Calculated properties

| crystal | symmetry | case | experiment | method | remark | result |
|---|---|---|---|---|---|---|
| defect chalcopyrite mercury indium selenide | - | (001) in-plane biaxial strain of +1.5% | - | r2SCAN | without LO-TO splitting | highest optical phonon frequency at Γ 210 cm^-1 |
| wurtzite indium phosphide | #186 | - | InP (zincblende, F-43m): bulk modulus 71.1 GPa (single crystal, 300 K, from measured elastic constants, ultrasonic wave velocities) | PBEsol | - | B0 67 GPa |
| Cs2LiBiBr6 | Fm-3m | -0.5% uniaxial strain along [111] | - | PBEsol | - | relative permittivity εr (electronic contribution, averaged over directions) 4.007; n∞ (orientational average) 2.002; linear birefringence (e-ray index minus o-ray index) 0.001 |
| W2GeSiO8 | #35 | - | - | PBE | - | ρ_calc 8.131 g/cc; mean nearest-neighbour (NN) spacing 1.869 Å; lattice parameter along the a axis 6.270 Å; b lattice parameter 6.288 Å; lattice parameter c 6.179 Å; mean bond length between the W site and its 6 nearest neighbours 2.028 Å |
| BaVS3 (barium vanadium sulfide) | #194 | - | - | PBEsol | - | electronic DOS in a window of about ±0.2 eV centered on the Fermi energy 0.721 states/eV per atom; spin polarization near the Fermi level 81.44 %; largest local spin magnetic moment μ_spin 0.719 μ_B |
| intermetallic W4Mo3 | #69 | - | - | EAM (force field) | without LO-TO splitting | highest optical phonon frequency at Γ 262 cm^-1 |
| MnCoNi6 | P4/mmm | +1.6% biaxial strain in the (001) plane, other dimensions held | - | PBEsol | - | electronic DOS in a window of about ±0.2 eV centered on the Fermi energy 1.191 states/eV per atom; spin polarization near the Fermi level -63.91 %; largest local spin magnetic moment μ_spin 3.311 μ_B; mean in-plane stress σ∥ (positive = tensile) 6.766 GPa |
| Cd2SeTe | #26 | - | - | PBEsol | - | formation energy per atom -0.5 eV atom⁻¹ |
| cubic BaPbO3 | Pm-3m | - | BaPbO3 (C2/m): volume 15.47 Å³/atom (diffraction) | MACE-MPA-0 (machine-learned potential) | - | atomic volume 16 Å³ per atom |
| TiSn3S7Te | R3m | -0.75% biaxial strain in the (0001) plane | - | PBE | - | atomic volume 25 Å³ per atom |
| Zr2SiGe | Immm | - | - | vdW-DF-cx | - | electronic DOS in a window of about ±0.2 eV centered on the Fermi energy 0.418 states/eV per atom; Fermi velocity averaged over the Fermi surface 4.296 10⁵ m/s |
| gallium aluminum arsenide (Ga3AlAs4) | #25 | (100) in-plane biaxial strain of +1% | - | PBE | - | me* 0.03 m_e |
| tungsten molybdenum oxide (W3MoO12) | #47 | -0.5% strain applied along the [100] axis | - | PBE | - | lattice parameter along the a axis 3.805 Å; b lattice parameter 5.410 Å; lattice parameter c 10.82 Å; ρ_calc 6.259 g/cc; mean nearest-neighbour (NN) spacing 1.907 Å; shortest O nearest-neighbour distance 1.903 Å |
| Pb3SnSeTe3 | #123 | - | - | PBEsol | - | lattice parameter along the a axis 4.458 Å; lattice parameter c 12.63 Å; ρ_calc 7.951 g/cc; mean nearest-neighbour (NN) spacing 3.100 Å; shortest Te nearest-neighbour distance 3.116 Å; longest center-to-vertex distance in the Te coordination polyhedron 3.266 Å |
| GeF2 (germanium difluoride) | #62 | (010) in-plane biaxial strain of +3% | unstrained GeF2 (orthorhombic, P212121): density 3.64 g/cm³ (298 K) | PBE+D3(BJ) | - | lattice parameter along the a axis 8.676 Å; b lattice parameter 5.298 Å; lattice parameter c 4.491 Å; ρ_calc 3.559 g/cc; mean nearest-neighbour (NN) spacing 1.898 Å; shortest Ge nearest-neighbour distance 1.849 Å |
| SnO2 (tin dioxide) | #152 | (10-10) in-plane biaxial strain of -0.5% | unstrained SnO2 (tetragonal, P42/mnm): band gap 3.6 eV | PBE0 | - | calculated smallest direct gap 4.171 eV |